alpha-silicon nitride, -0.5% biaxial strain parallel to (0001)
functional: PBE+D3(BJ)
calculated energy band gap: 4.82 eV
experiment: unstrained Si3N4 (P31c): optical gap = 5.6 eV (powder, diffuse reflectance edge)

TaWSe2Te2 (P-6m2), at 2 GPa
functional: PBE
calculated energy band gap: 0.00 eV

aluminium tantalate (C2/m), (001) biaxial strain, ε_∥ = -3.6%, ε_⊥ = 0
functional: PBE0@PBE
calculated energy band gap: 6.80 eV

CdSSeZn (Cm), +3% biaxial strain parallel to (010)
functional: PBE+D3(BJ)
calculated energy band gap: 0.66 eV
experiment: Cd0.5Zn0.5S0.5Se0.5 (wurtzite, P63mc): band gap = 2.43 eV (film, 300 K, optical transmission)

berndtite (tin(IV) sulfide) (P3̄m1)
functional: PBE
calculated energy band gap: 1.20 eV
experiment: band gap = 2.14 eV (300 K, optical absorption)

Ga₂In₂SSe₃ (P3m1)
functional: r²SCAN
calculated energy band gap: 1.03 eV

InN₂Sc (P4/mmm)
functional: LDA
calculated energy band gap: 0.65 eV

Al₂B₂GaN₅ (R3m)
functional: LDA
calculated energy band gap: 2.61 eV

AsFMgZn (P3m1)
functional: HSE06@PBE
calculated energy band gap: 1.40 eV

omeiite (OsAs2) (Pnnm)
functional: PBE
calculated energy band gap: 0.58 eV
experiment: band gap = 0.9 eV (powder, 300 K, optical reflectance)

Si₄Ta₅TiZr₂ (Cmm2), -1% axial strain in the [010] direction
functional: r²SCAN
calculated energy band gap: 0.00 eV

GaAs (R-3m)
functional: GW (G₀W₀@PBE)
calculated energy band gap: 0.69 eV
experiment: GaAs (F-43m): band gap = 1.4 eV (300 K)

CrNbP₈ (C2)
functional: PBEsol
calculated energy band gap: 0.00 eV

indium monotelluride (P6̄m2)
functional: HSE06@PBE
calculated energy band gap: 0.72 eV
experiment: InTe (I4/mcm): band gap = 0.22 eV (polycrystal, optical absorption)

Ba₂O₆SnTi (Fm3̄m), at 8 GPa
functional: PBEsol
remark: doubtful
calculated energy band gap: 3.23 eV

cesium tin fluoride (Pm3̄m)
functional: HSE06@PBE
calculated energy band gap: 2.22 eV

Al₂Y₃ (P4₂/mnm)
functional: PBE
calculated energy band gap: 0.00 eV

nantokite (cuprous chloride), +3% axial strain in the [110] direction
functional: GW (G₀W₀@PBE)
calculated energy band gap: 1.41 eV
experiment: unstrained CuCl (F-43m): band gap = 3.4 eV (4 K)

Co₂O₄Ru (Imma)
functional: HSE03
calculated energy band gap: 0.00 eV

CdMg₃O₈Zn₄ (Pm)
functional: HSE06@PBE
calculated energy band gap: 3.02 eV

Ge₅Si₃ (Cm), +1.5% biaxial strain parallel to (001)
functional: PBE0
calculated energy band gap: 1.33 eV

K₃RbSe₂ (P6/mmm)
functional: PBEsol
calculated energy band gap: 0.00 eV

boron subphosphide (R3̄m), (101̄0) biaxial strain, ε_∥ = +2%, ε_⊥ = 0
functional: HSE06@PBE
calculated energy band gap: 3.17 eV
experiment: unstrained B6P (rhombohedral, R-3m): band gap = 3.4 eV (298 K, indirect)

Al₂CoMn (P4/mmm), -1.2% biaxial strain parallel to (110)
functional: PBEsol
calculated energy band gap: 0.00 eV